Simulation summary

Crystal  Symmetry  Case  experiment  Functional  Remark  Result
CuNaC$_{2}$  No. 123  (110)-oriented surface, film 7.9 angstroms in thickness  -  r2SCAN+rVV10  -  calculated band gap 1.5 eV
Y$_{4}$SiAs$_{2}$Se  No. 119  bismuth substitutional on selenium (Bi$_\text{Se}$), 1 out of 8  -  DFT-r2SCAN  -  lattice constant a 5.837 Å; lattice constant c 11.68 Å; mean distance from the doped site to its 6 nearest neighbours 3.001 Å; change in volume per atom 0.997 %
PdYMg  -  slab cut parallel to the (001) plane, ca. 13 Å thick, in the ordered crystal's own setting, outermost Y sites occupied by La  -  DFT-r2SCAN  -  density of states within about 0.2 eV of the Fermi level 0.714 states/eV per atom
BaZrPd2Sb2  P-3m1  (11-20) surface, 9.1 Å film  -  r2SCAN+SOC  -  ionization potential 3.6 eV
Al$_{5}$Ga$_{2}$P$_{5}$As$_{2}$  No. 8  -  -  GFN1-xTB (tight binding)  -  shear modulus (Hill average) 35.68 GPa; Young's modulus (Hill average) 90.86 GPa; Poisson's ratio (Hill average) 0.273; Vickers hardness (empirical estimate) 5.387 GPa
Ti$_{5}$Te$_{4}$  No. 87  (110)-oriented surface, film 7.1 angstroms in thickness  -  r2SCAN+SOC  doubtful: it includes the strain energy of another functional's geometry  surface energy 0.4 J/m²
AlCr$_{2}$ScS$_{6}$  No. 146  neutral aluminum antisite on the chromium site (Al$_\text{Cr}$) (site 2 of 2), supercell of 30 atoms  -  DFT-PBEsol  -  net spin moment of the cell 15 μB; largest spin moment on one atom 2.703 μB
Ga2Al3  R-3m  (10-11) surface, 5.0 Å film  -  DFT-HSE06  doubtful  density of states within about 0.2 eV of the Fermi level 0.305 states/eV per atom
ordered Sr$_{2}$InAu$_{3}$Sn$_{3.5}$Ge$_{0.5}$  No. 121  -  -  DFT-r2SCAN  doubtful: the cell and its end members may not have kept one structure  energy of mixing from Sr2InAu3Sn4 and Sr2InAu3Ge4 in the P-4m2 structure 9.973 meV/atom
AlIrLa  No. 62  neutral aluminum vacancy (V$_\text{Al}$), supercell of 24 atoms  -  vdW-DF-cx  -  density of states within about 0.4 eV of the Fermi level 0.632 states/eV per atom
Al3GaSe2S2  Cm  -  -  rev-vdW-DF2  -  hole mass (harmonic mean over directions) 0.440 m_e
Cs2BiF6  P-3m1  (10-10) surface, 16.8 Å film  -  DFT-r2SCAN  -  mean distance to the nearest neighbour 2.338 Å; distance between the film's outermost nuclei 14.70 Å; shortest distance between two atoms 2.111 Å
PbBiLaSnO$_{6}$  No. 146  -  -  DFT-PBEsol  -  mean electron effective mass 0.74 electron masses
ordered In$_{0.5}$Al$_{0.5}$P$_{0.25}$As$_{0.75}$  No. 35  -  -  DFT-HSE06  -  calculated band gap 1.7 eV
TiPdNiAu  I-4m2  (100) surface, 9.6 Å film  -  PET-OMat-S (machine-learned potential)  -  surface energy 1.8 J/m²
PtRu$_{2}$Ta  No. 123  neutral tantalum antisite on the platinum site (Ta$_\text{Pt}$), 32-atom supercell, elemental reference states  -  DFT-PBEsol  -  formation energy 1.6 eV
LiTiTe2  P-3m1  (11-20) surface, 9.7 Å film  -  DFT (LDA)  doubtful  work function 4.6 eV
Al$_{4}$NiPtRu$_{2}$  No. 166  (11$\bar{2}$0)-oriented surface, film 6.3 angstroms in thickness  -  DFT-HSE06  -  density of states within about 0.2 eV of the Fermi level 0.367 states/eV per atom
K2Hg2AsSb  P3m1  -  -  DFT-PBEsol  -  lowest optical phonon at the zone centre (negative if imaginary) 29.46 cm⁻¹
CrMoC  No. 156  neutral chromium vacancy (V$_\text{Cr}$), supercell of 27 atoms  -  MGGAC  -  density of states within about 0.4 eV of the Fermi level 0.650 states/eV per atom
ZnSnO$_{3}$ (zinc metastannate)  No. 30  -  ZnSnO3 (R-3): optical gap = 3.7 eV (at an unstated temperature, by optical absorption)  DFT-PBEsol  -  calculated smallest direct gap 0.993 eV
ZnRhLi  No. 6  -  -  DFT (LDA)  -  density of states within about 0.4 eV of the Fermi level 0.605 states/eV per atom
AlGa$_{2}$NP$_{2}$  No. 119  (100)-oriented surface, film 3.6 angstroms in thickness  -  PET-OMat-S (machine-learned potential)  -  surface energy 0.5 J/m²
PbCN2  Pnma  sheet, 2 layers  -  HSE12s  -  calculated smallest direct gap 2.965 eV
Mo$_{2}$TiWTe$_{8}$  No. 187  neutral tungsten vacancy (V$_\text{W}$), supercell of 48 atoms  -  r2SCAN+SOC  -  density of states within about 0.4 eV of the Fermi level 0.355 states/eV per atom
Bi$_{4}$Au$_{2}$Rh  No. 12  neutral rhodium vacancy (V$_\text{Rh}$), 28-atom supercell, elemental reference states  -  DFT (LDA)  doubtful: it includes the strain energy of another functional's geometry  formation energy 0.5 eV
ZrPt2Se4Te2  Cm  sheet, 1 layer  -  r2SCAN+rVV10+SOC  doubtful  electron affinity 4.8 eV
Ag7Cu2  R-3  (10-11) surface, 8.3 Å film  -  r2SCAN+rVV10  -  work function 4.2 eV
Mo$_{5}$Sc  No. 65  (100)-oriented surface, film 11.1 angstroms in thickness  -  DFT-r2SCAN  -  surface energy 2.5 J/m²
TlNiO$_{3}$ (thallium nickelate)  No. 62  (100)-oriented surface, film 5.3 angstroms in thickness  -  DFT-r2SCAN  -  largest spin moment on one atom 0.854 μB
ZnV$_{2}$N  No. 194  (10$\bar{1}$0)-oriented surface, film 12.4 angstroms in thickness  -  DFT-r2SCAN  -  surface energy 2.6 J/m²
NiPd$_{4}$  No. 166  neutral nickel vacancy (V$_\text{Ni}$), 35-atom cell, Pd-rich growth conditions  -  DFT-PBEsol  -  formation energy 1.4 eV